Computed values

| Formula | Symmetry | Case | Functional | Remark | Result | experiment |
|---|---|---|---|---|---|---|
| AlAs3Ga2 | R3 | Cd_Al center (site 2 of 2), substituted fraction x = 1/4 | LDA | doubtful | calculated maximum gap around the Fermi energy 0.232 eV | - |
| Cl6Cs2MgMn | I4/mmm | - | GW (G0W0@r2SCAN) | - | calculated maximum gap around the Fermi energy 5.749 eV; calculated ε(lowest unoccupied) − ε(highest occupied) 5.749 eV | - |
| Ge3N4 | P31c | - | r²SCAN | - | calculated maximum gap around the Fermi energy 2.773 eV; calculated ε(lowest unoccupied) − ε(highest occupied) 2.773 eV | - |
| AgCNO | P21/m | P_O center, substituted fraction x = 1/8 | DSH | doubtful | calculated maximum gap around the Fermi energy 1.535 eV | - |
| FrRb3Te2 | P-4m2 | P_Te center, substituted fraction x = 1/8 | r2SCAN+rVV10 | - | calculated maximum gap around the Fermi energy 0.725 eV; calculated ε(lowest unoccupied) − ε(highest occupied) 0.725 eV | - |
| cubic perovskite potassium tantalate | - | Cs_K center, x_Cs = 25% | DD-r2SCANH | - | calculated maximum gap around the Fermi energy 3.911 eV; calculated ε(lowest unoccupied) − ε(highest occupied) 3.911 eV | KTaO3 (Pm-3m): band gap = 3.5 eV (n-type) |
| InAl7N8 | Pm | neutral N vacancy (site 5 of 8), 32-atom cell | mBEEF | - | calculated maximum gap around the Fermi energy 2.403 eV; calculated ε(lowest unoccupied) − ε(highest occupied) 0.000 eV | - |
| AlH6NaRb2 | Fm-3m | - | SCAN0 | - | calculated maximum gap around the Fermi energy 4.332 eV; calculated ε(lowest unoccupied) − ε(highest occupied) 4.332 eV | - |
| c-zirconium(IV) nitride | I-43d | In_Zr center, substituted fraction x = 1/12 | LDA | - | calculated maximum gap around the Fermi energy 1.011 eV; calculated ε(lowest unoccupied) − ε(highest occupied) 0.000 eV | undoped Zr3N4 (cubic (c-Zr3N4), I-43d): band gap = 1.6 eV |
| O5PbSr4 | I4 | - | HSE06 | - | calculated maximum gap around the Fermi energy 3.748 eV; calculated ε(lowest unoccupied) − ε(highest occupied) 3.748 eV | - |
| AlMg4NbO8 | F-43m | neutral Va_Mg center, 56-atom supercell | r²SCAN | - | calculated maximum gap around the Fermi energy 3.815 eV; calculated ε(lowest unoccupied) − ε(highest occupied) 0.164 eV | - |
| ordered GeS0.5Se0.25Te0.25 | R3m | neutral Ge_S center (site 1 of 2), 32-atom supercell | HSE06 | - | calculated maximum gap around the Fermi energy 0.305 eV; calculated ε(lowest unoccupied) − ε(highest occupied) 0.000 eV | - |
| ZnWO4 | P2/c | Mo substituting for W, 1 in 4 | HISS | - | calculated maximum gap around the Fermi energy 4.981 eV; calculated ε(lowest unoccupied) − ε(highest occupied) 4.981 eV | - |
| Hg3S4Se2Zn3 | Pmm2 | Li_Zn center (site 3 of 3), substituted fraction x = 1/6 | HSE06 | - | calculated maximum gap around the Fermi energy 1.217 eV; calculated ε(lowest unoccupied) − ε(highest occupied) 0.000 eV | - |
| fergusonite yttrium tantalate | C2/c | Rh_Y center, substituted fraction x = 1/4 | HSE06 | - | calculated maximum gap around the Fermi energy 3.363 eV; calculated ε(lowest unoccupied) − ε(highest occupied) 3.363 eV | undoped YTaO4 (C2/c): optical gap = 5.0 eV (single crystal, absorption edge from Tauc plots of polarized transmittance) |
| ordered AgSn0.5Ge0.5Br3 | R3 | - | DD-r2SCANH | - | calculated maximum gap around the Fermi energy 3.167 eV; calculated ε(lowest unoccupied) − ε(highest occupied) 3.167 eV | - |
| CaO5V2 | P21/m | Sc_Ca center, substituted fraction x = 1/4 | HSE06 | - | calculated maximum gap around the Fermi energy 2.184 eV; calculated ε(lowest unoccupied) − ε(highest occupied) 0.000 eV | - |
| stibnite antimony trisulfide | - | Mo_Sb center (5-fold site), substituted fraction x = 1/16 | LDA | doubtful | calculated maximum gap around the Fermi energy 0.248 eV | undoped Sb2S3 (antimonite, Pnma): band gap = 1.7 eV |
| In2Al6AsSb7 | P3m1 | Sn substituting for Sb (site 6 of 7), 1 in 28 | r²SCAN | doubtful: the moment doesn't fit the electron count, so bands are partly filled on this k-mesh | calculated maximum gap around the Fermi energy 0.261 eV; calculated ε(lowest unoccupied) − ε(highest occupied) 0.000 eV | - |
| In2MoO8Sn | Cmmm | neutral Va_In center, 24-atom supercell | HSE06 | doubtful | calculated maximum gap around the Fermi energy 1.544 eV | - |
| Ca2MnSnSe4 | P2/m | neutral Ca vacancy (site 2 of 2), 32-atom cell | HSE06 | doubtful: the moment doesn't fit the electron count, so bands are partly filled on this k-mesh | calculated maximum gap around the Fermi energy 1.899 eV; calculated ε(lowest unoccupied) − ε(highest occupied) 0.000 eV; net magnetic moment of the simulation cell (spin only) 19 Bohr magnetons; largest local magnetic moment (spin contribution) 4.557 Bohr magnetons | - |
| In3N7Sc4 | Imm2 | - | DD-r2SCANH | - | calculated maximum gap around the Fermi energy 2.278 eV; calculated ε(lowest unoccupied) − ε(highest occupied) 2.278 eV | - |
| monoclinic yttrium oxide | C2/m | - | MS0 | - | calculated maximum gap around the Fermi energy 4.626 eV; calculated ε(lowest unoccupied) − ε(highest occupied) 4.626 eV | Y2O3 (Ia-3): band gap = 5.6 eV (approximate) |
| B2CaGeO6 | R-3 | Bi_Ge center, substituted fraction x = 1/4 | HSE06 | - | calculated maximum gap around the Fermi energy 3.515 eV; calculated ε(lowest unoccupied) − ε(highest occupied) 1.165 eV; net magnetic moment of the simulation cell (spin only) 1 Bohr magnetons; largest local magnetic moment (spin contribution) 0.189 Bohr magnetons | - |
| CdGeO4Zn | Cmcm | Hg_Cd center, substituted fraction x = 1/4 | LDA+U | - | calculated maximum gap around the Fermi energy 0.872 eV; calculated ε(lowest unoccupied) − ε(highest occupied) 0.872 eV | - |
| O6SrW2 | C2/m | neutral Va_W center, 27-atom supercell | DD-r2SCANH | - | calculated maximum gap around the Fermi energy 5.817 eV; calculated ε(lowest unoccupied) − ε(highest occupied) 5.817 eV | - |
| cubic zinc peroxide | - | Mg_Zn center, x_Mg = 12.5% | optB86b-vdW | - | calculated maximum gap around the Fermi energy 2.545 eV; calculated ε(lowest unoccupied) − ε(highest occupied) 2.545 eV | ZnO2 (Pa-3): band gap = 4.6 eV (nanostructure, optical absorption) |
| ordered Ga0.75Al0.25Sb | C2221 | - | HSE06 | - | calculated maximum gap around the Fermi energy 1.022 eV; calculated ε(lowest unoccupied) − ε(highest occupied) 1.022 eV | - |
| ilmenite-type zinc metastannate | - | - | WC | - | calculated maximum gap around the Fermi energy 1.510 eV; calculated ε(lowest unoccupied) − ε(highest occupied) 1.510 eV | optical gap = 3.7 eV (at an unstated temperature, by optical absorption) |
| Al11N12Na | R3 | distant pair | PBEsol | - | calculated maximum gap around the Fermi energy 2.796 eV; calculated ε(lowest unoccupied) − ε(highest occupied) 0.045 eV | - |
| Ga4BAs3Sb2 | Cm | Bi substituting for Sb (next to 2 B and 2 Ga), 1 in 10 | PBE0 | - | calculated maximum gap around the Fermi energy 1.618 eV; calculated ε(lowest unoccupied) − ε(highest occupied) 1.618 eV | - |
| β-magnesium molybdate | - | - | rSCAN | - | calculated maximum gap around the Fermi energy 4.015 eV; calculated ε(lowest unoccupied) − ε(highest occupied) 4.015 eV | optical gap = 4.97 eV (the energy at which the edge's Urbach tails converge, from 100 to 500 K, by optical absorption, on a single crystal) |